Computed values

As measured, NaSc(SeO3)2 (Pnma) has an optical gap of 5.5 eV (298 K, UV-vis diffuse reflectance). Within HSE06 with spin-orbit coupling, orthorhombic NaSc(SeO3)2 (Pnma) (on the r2SCAN structure) is found to have a computed energy band gap of 5.37 eV.